First-principles data

Task: estimate the SevenNet-l3i5 (machine-learned potential) result for NaLi2F3 (I4/mmm) (-1% uniaxial strain along [001]).
Answer: V/N 10.2 Å³/atom

Task: estimate the PET-OMat-S (machine-learned potential) result for PdNi9Al2 (P4/mmm) (-2% (001) biaxial strain).
Answer: V/N 11.3 Å³/atom

Q: What does DFT (PBEsol) give for Sc2TaNbO8 (P2) (uniaxial strain ε = -1.2% along [100])?
A: The V/N is 11.5 Å³/atom.

Task: estimate the MACE-MPA-0 (machine-learned potential) result for hcp palladium.
Answer: V/N 15.6 Å³/atom
In experiments on Pd (Fm-3m), the volume is 14.75 Å³/atom (diffraction).

Task: estimate the MACE-MPA-0 (machine-learned potential) result for GeBiSbTe4 (R3m).
Answer: V/N 31.3 Å³/atom

Task: estimate the DFT (PBE) result for Sr2TiSnO6 (Fm-3m).
Answer: V/N 13.1 Å³/atom

Task: estimate the r2SCAN meta-GGA result for TaMoC2 (C2/m).
Answer: V/N 10.8 Å³/atom

Q: What does DFT (PBE) give for Co3NiFe4 (Im-3m) (uniaxial strain ε = -4.5% along [001])?
A: The V/N is 11.4 Å³/atom.

Q: What does DFT (PBE) give for AuGa2 (P4/mmm)?
A: The V/N is 19.5 Å³/atom.
Measurements on AuGa2 (Fm-3m) find a volume of 18.57 Å³/atom (diffraction).

Task: estimate the MACE-MPA-0 (machine-learned potential) result for Na3NbO8 (I-42m).
Answer: V/N 13.5 Å³/atom

Task: estimate the r2SCAN meta-GGA result for AuAlGa (F-43m).
Answer: V/N 18.3 Å³/atom

Q: What does SevenNet-0 (machine-learned potential) give for LuBiAl2O6 (P4/mmm)?
A: The V/N is 10.4 Å³/atom.

Q: What does PET-OMat-S (machine-learned potential) give for LiPd2FeO4 (C2/m)?
A: The V/N is 11.3 Å³/atom.

Task: estimate the PBE+D3(BJ) result for MoSSe (P63mc) (+1.6% uniaxial strain along [1-100]).
Answer: V/N 18.6 Å³/atom

Q: What does PET-OMat-S (machine-learned potential) give for Pb2MgSeTe2 (I4mm)?
A: The V/N is 30.9 Å³/atom.

Q: What does rev-vdW-DF2 give for L21 Ni2MnGe (P = 3 GPa)?
A: The V/N is 11.7 Å³/atom.

Task: estimate the r2SCAN meta-GGA result for ordered Sn0.125Si0.875 (P-43m).
Answer: V/N 21.7 Å³/atom

Q: What does vdW-DF-cx give for Au (Im-3m)?
A: The V/N is 17.2 Å³/atom.
When Au (Fm-3m) is measured, the volume is 16.96 Å³/atom (diffraction).

Task: estimate the DFT (PBEsol) result for sodium antimonite (P4mm) (+1% (110) biaxial strain) (remark: doubtful).
Answer: V/N 15.2 Å³/atom

Q: What does PET-OMAD-S+D3(BJ) (machine-learned potential) give for Sc3AlN4 (P4/mmm) (-2.4% uniaxial strain along [110])?
A: The V/N is 10.1 Å³/atom.

Q: What does r2SCAN meta-GGA give for CsCl-type MgRh?
A: The V/N is 14.7 Å³/atom.
In the lab, it shows a volume of 14.88 Å³/atom (diffraction).

Q: What does DFT (PBEsol) give for KLaHf2O6 (Amm2)?
A: The V/N is 13.6 Å³/atom.

Q: What does DFT (PBEsol) give for cubic KPbCl3?
A: The V/N is 35.0 Å³/atom.

Task: estimate the PBE+D3(BJ) result for ZrSnAs2I2 (P2/m).
Answer: V/N 29.6 Å³/atom